DFT-r2SCAN run on HfTiO4 (space group Cm) finished: calculated smallest valence-to-conduction band gap at the same k-point = 3.639 eV
rev-vdW-DF2 run on SnMoSe4 (space group P-6m2), P = 6 GPa finished: calculated E_gap = 0.00 eV
HSE06@PBE run on SiO2 (space group Pna21), -1.5% uniaxial strain along [001] finished: calculated smallest valence-to-conduction band gap at the same k-point = 7.510 eV [experimental value: unstrained SiO2 (P42/mnm): optical gap 8.75 eV (single crystal, 290 K, optical absorption threshold)]
PET-OMAD-S (machine-learned potential) run on TiO2 (titanium dioxide) (space group Pnma) finished: VRH shear modulus G = 25.47 GPa, Hill-averaged Young's modulus = 61.02 GPa, Poisson's ratio (Voigt–Reuss–Hill average) = 0.198, longitudinal wave velocity of the polycrystalline aggregate = 5.024 km s⁻¹, transverse sound velocity v_t of the polycrystalline aggregate = 3.083 km s⁻¹, Debye temperature derived from elastic moduli = 398.0 K [experimental value: TiO2 (phase not stated): Young's modulus 282 GPa, transverse speed of sound 5.13 km/s (298 K); TiO2 (rutile, P42/mnm): shear modulus 110 GPa (298 K), Poisson's ratio 0.278 (single crystal, 298 K, Hill average from single-crystal constants, ultrasonic pulse), longitudinal speed of sound 9.21 km/s, Debye temperature 760 K]
DFT-r2SCAN run on ordered Sn0.25Si0.25Ge0.5 (space group P-4m2), uniaxial [001] strain of +3.6%, laterally clamped finished: lowest zone-center optical phonon frequency (negative if imaginary) = 51.22 cm^-1
DFT-PBE run on Ca3Cd (space group Fm-3m) finished: density ρ = 2.902 g/cm3, mean nearest-neighbor separation = 3.510 Å, length of lattice vector a = 8.105 Å, mean distance between the cadmium site and the 8 closest atoms = 3.510 Å
HSE06@PBE run on In2Al2BAs5 (space group Cm), -3% biaxial strain in the (001) plane finished: calculated smallest valence-to-conduction band gap at the same k-point = 1.111 eV
SevenNet-0 (machine-learned potential) run on bcc antimony finished: VRH shear modulus G = 7.45 GPa, Hill-averaged Young's modulus = 21.30 GPa, elastic stiffness coefficient c11 = 54.15 GPa, elastic stiffness coefficient c12 = 47.57 GPa, elastic stiffness coefficient c44 = 12.77 GPa, Poisson's ratio (Voigt–Reuss–Hill average) = 0.429 [experimental value: Sb (R-3m): shear modulus 19.61 GPa (polycrystal, 298 K), Young's modulus 77.9 GPa (298 K), Poisson's ratio 0.33 (293 K)]
DFT-PBE run on S (sulfur) (space group P3121) (remark: doubtful: it relaxed to a cell whose proportions differ from the given one's by over 8%) finished: calculated smallest valence-to-conduction band gap at the same k-point = 2.478 eV
optB88-vdW run on ε-dititanium nitride, biaxial ε_∥ = -0.8%, (001) plane finished: DOS near E_F (about ±0.2 eV) = 0.501 states/eV per atom
DFT-PBEsol run on alpha-cesium antimony chloride (space group P321) finished: electron effective mass = 0.87 m_0
DFT (LDA) run on ordered Ga0.5Al1.5O3 (space group Cm) finished: electron effective mass = 0.36 m_0
DFT-r2SCAN run on orthorhombic YBa2Cu3O7 finished: E_f = -2.05 eV per atom [experimental value: formation enthalpy -2660 kJ/mol (solution calorimetry)]
DFT-PBEsol run on Mn2IrCo (space group C2/m), biaxial ε_∥ = +3%, (001) plane (remark: not the ground state) finished: DOS near E_F (about ±0.2 eV) = 1.494 states/eV per atom, average v_F = 2.744 10⁵ m/s, spin polarization near E_F = 9.31 %, maximum site-projected spin moment = 0.955 μB, strain energy = 30.72 meV per atom, direction-averaged in-plane stress σ_ip (positive for tension) = 13.38 GPa
DFT-PBEsol run on FeCo3Ni2 (space group P3m1) (remark: doubtful) finished: total magnetic moment per atom = 1.36 μB per atom
PBE0@PBE run on RbSrInP2 (space group P-4m2) finished: calculated E_gap = 1.79 eV